Calculations on Y2O3 [Pbca] with r²SCAN yield an average volume of yttrium atoms by Bader partitioning of 12.8 Å3 and an average volume of oxygen atoms by Bader partitioning of 15.3 Å3.
With r²SCAN, we obtain for Fe2IrPd2Pt2 [C2/m] a Fermi-level DOS projected onto Fe 3d orbitals (per eV per Fe atom) of 0.63, a Fermi-level DOS projected onto Ir 5d orbitals (per eV per Ir atom) of 0.75, a Fermi-level DOS projected onto Pd 4d orbitals (per eV per Pd atom) of 0.41 and a Fermi-level DOS projected onto Pt 5d orbitals (per eV per Pt atom) of 0.59.
Calculations on monoclinic VRb₃F₆ [C2/m] with r2SCAN+U yield an average volume of rubidium atoms by Bader partitioning of 26.1 Å3, an average volume of vanadium atoms by Bader partitioning of 7.7 Å3 and an average volume of fluorine atoms by Bader partitioning of 16.4 Å3.
Calculations on trigonal K₃ScP₂O₈ [P-3] with r²SCAN yield a heat of formation of -2.79 eV/atom.
Calculations on monoclinic Ga₃Mn₄Mo₂C₃ [C2/c] with r²SCAN yield a m(Mo) of 0.05 Bohr magnetons.
Calculations on cubic Zn₂TiMg [Fm-3m] with r²SCAN yield an unscreened Drude plasma frequency ħω_p of 3.80 eV, a first (lowest) plasmon energy of 13.60 eV, a solar-weighted absorptance of an optically thick sample of 45 %, a daylight transmittance of a 10 nm film of 27 % and an average imaginary part of the interband relative permittivity (800–2500 nm) of 35.
With r2SCAN+U shifted to the HSE06 gap, we obtain for monoclinic CrMn₂O₅ [P2/c] a refractive index (589 nm, 6° from c) of 3.13, a n(589 nm) nearly ⊥ bc of 3.27 and a b-axis refractive index at 589 nm of 3.56.
With r2SCAN+rVV10, we obtain for triclinic C₂₀H₁₄CuO₁₀ [P-1] an average volume of copper atoms by Bader partitioning of 9.2 Å3, an average volume of hydrogen atoms by Bader partitioning of 4.7 Å3, an average volume of carbon atoms by Bader partitioning of 9.0 Å3 and an average volume of oxygen atoms by Bader partitioning of 15.5 Å3.
With r²SCAN, we obtain for monoclinic Ga₈Pt₃Y₃ [C2/m] a n(Y 4d) per atom summed over filled states of 2.1, an Y 4d-band center vs. EF (occupied states) of -2.96 eV, a n(Pt 5d) per atom summed over filled states of 8.9, a Pt 5d-band center vs. EF (occupied states) of -3.91 eV, a n(Ga 4s) per atom summed over filled states of 1.0 and a Ga 4s-band center vs. EF (occupied states) of -7.04 eV.
With r²SCAN, we obtain for monoclinic MnVSi₄ [C2/m] a Fermi-level DOS projected onto V 3d orbitals (per eV per V atom) of 0.78, a Fermi-level DOS projected onto Mn 3d orbitals (per eV per Mn atom) of 0.72 and a Fermi-level DOS projected onto Si 3p orbitals (per eV per Si atom) of 0.068.
With r2SCAN+rVV10, we obtain for rhombohedral Lu₇Cs₂CCl₁₈ [R-3] an inverse volume compressibility of 25.5 GPa.
With r²SCAN, we obtain for tetragonal ZnAu₂Pd [I4/mmm] an absolute value of the nuclear quadrupole coupling constant of zinc of 0.538 MHz and a highest zero-field quadrupole resonance frequency of the Zn nuclei of 0.161 MHz.
Calculations on orthorhombic URhNaSe₃ [Cmcm] with r²SCAN yield an atomic volume of 23.6 Å³ per atom.
With r²SCAN, we obtain for monoclinic Zn₂Au₈Cu [C2/m] an unscreened Drude plasma frequency ħω_p of 7.57 eV, a minimum unscreened ħω_p over polarizations of 7.29 eV, a −ε1/ε2 at 633 nm of 2.9, a solar-weighted absorptance of an optically thick sample of 20 %, a daylight transmittance of a 10 nm film of 48 % and a hyperbolic window width of 0.00 eV.
Calculations on EuNbO4 [I41/a] with HSE06 yield a computed bandgap energy of 3.37 eV. Measurements on EuNbO4 (C2/c) find an optical gap of 4.73 eV (from a fit that allows for excitons, at an unstated temperature, by diffuse reflectance, on a powder).
Calculations on monoclinic AlPSe [P2₁/m] with r2SCAN+rVV10 shifted to the HSE06 gap yield a real part of the refractive index at 589 nm with the electric field 10° off the a axis of 2.43, a refractive index (589 nm, 27° from c) of 2.61 and a b-axis refractive index at 589 nm of 2.79.
With r²SCAN, we obtain for La2MgRh4Bi3 [P-4m2] a Drude plasma energy ħΩ_p of 2.80 eV, an RMS Fermi velocity of 3.61 ×10⁵ m/s, a bulk resistivity × electron mean free path of 24.9 ×10⁻¹⁶ Ω m², a smallest intraband plasma frequency of 2.24 eV, a Drude plasma energy (maximum over directions) of 3.04 eV and a ρ0λ along the best axis of 21.5 ×10⁻¹⁶ Ω m².
With r2SCAN+rVV10, we obtain for KCmTe4 [P4/nbm] an electron effective mass of 0.74 mₑ.
With r2SCAN+rVV10, we obtain for monoclinic PdTlTe [C2/m] an Im ε_inter at ħω = 3 eV of 12 and an Im ε_inter at ħω = 5 eV of 5.9.
Calculations on orthorhombic USrTl₂F₈ [Pmmm] with r2SCAN+U yield a distance to the convex hull of 32 meV/atom and a calculated density of 6.78 g/cm³.
Calculations on orthorhombic InYbRbSe₃ [Cmcm] with r2SCAN+rVV10 yield a degree of transport spin polarisation of 14 %.
Calculations on orthorhombic SnIn₂Pd₂ [Pmmn] with r²SCAN yield a Fermi-level DOS projected onto Pd 4d orbitals (per eV per Pd atom) of 0.15, a Fermi-level DOS projected onto In 5s orbitals (per eV per In atom) of 0.058, a Fermi-level DOS projected onto In 5p orbitals (per eV per In atom) of 0.26, a Fermi-level DOS projected onto Sn 5s orbitals (per eV per Sn atom) of 0.053 and a Fermi-level DOS projected onto Sn 5p orbitals (per eV per Sn atom) of 0.33.
Calculations on monoclinic Pt₂YGe₃ [C2/m] with r²SCAN yield an unscreened Drude plasma frequency ħω_p of 3.52 eV, a minimum unscreened ħω_p over polarizations of 2.34 eV, a first (lowest) plasmon energy of 17.52 eV, a solar-weighted absorptance of an optically thick sample of 42 %, a daylight transmittance of a 10 nm film of 19 % and a hyperbolic window width of 0.00 eV.
Calculations on rhombohedral Cr₃GaMn₂O₈ [R-3m] with r2SCAN+U yield a mean Mn spin magnetic moment including the spin polarization it induces of 5 Bohr magnetons and a mean Cr spin magnetic moment including the spin polarization it induces of 3 Bohr magnetons.